DFT results

Compound & Space group & Case & Theory & Remark & Result & experiment \\
\hline
WAg$_{12}$ & Im$\bar{3}$ & - & SevenNet-l3i5 (machine-learned potential) & - & shear modulus (Hill average) 7.42 GPa; Young's modulus (Hill average) 21.58 GPa; elastic constant C11 121.9 GPa; elastic constant C12 56.44 GPa; elastic constant C44 0.78 GPa; Poisson's ratio (Hill average) 0.454 & - \\
Ba2Li2HfS5 & C2/m & - & DFT-r2SCAN & - & calculated smallest direct gap 1.794 eV & - \\
Fe$_{5}$Co$_{6}$Ga & Cmmm & - & DFT-PBEsol & - & density 8.774 g/cm³; mean distance to the nearest neighbour 2.413 Å; lattice constant a 3.973 Å; lattice constant b 11.94 Å; lattice constant c 5.606 Å; mean distance from the Fe site to its 8 nearest neighbours 2.428 Å & - \\
Mg$_{3}$NiAu$_{2}$ & P4/mmm & - & PET-OMat-S (machine-learned potential) & - & shear modulus (Hill average) 31.96 GPa; Young's modulus (Hill average) 84.84 GPa; elastic constant C11 101.2 GPa; elastic constant C12 70.50 GPa; elastic constant C13 72.92 GPa; elastic constant C33 101.5 GPa & - \\
LaZn2 & Imma & -0.75% biaxial strain in the (010) plane & DFT-PBEsol & - & lattice constant a 4.570 Å; lattice constant b 7.573 Å; lattice constant c 7.228 Å; density 7.159 g/cm³; mean distance to the nearest neighbour 2.747 Å; shortest distance from Zn to its first shell of neighbours 2.572 Å & LaZn2 (Imma): a = 4.689, b = 7.638, c = 7.593 Å (diffraction, on the paper's own axes) \\
Co$_{6}$Ag & C2/m & - & EAM (force field) & without LO-TO splitting & highest zone-center phonon frequency 286 cm⁻¹ & - \\
Ti$_{7}$GaN$_{2}$ & Fm$\bar{3}$m & - & DFT-r2SCAN & - & density of states within about 0.2 eV of the Fermi level 0.999 states/eV per atom; shear modulus (Hill average) 72.14 GPa; Young's modulus (Hill average) 190.0 GPa; elastic constant C11 274.5 GPa; elastic constant C12 121.8 GPa; elastic constant C44 69.46 GPa & - \\
sigma-phase Ta$_{2}$Al & - & (001)-plane biaxial strain: +2.4%, cell clamped out of plane & EAM (force field) & - & energy relative to the unstrained cell 21.92 meV/atom; mean in-plane stress, positive in tension 7.800 GPa & - \\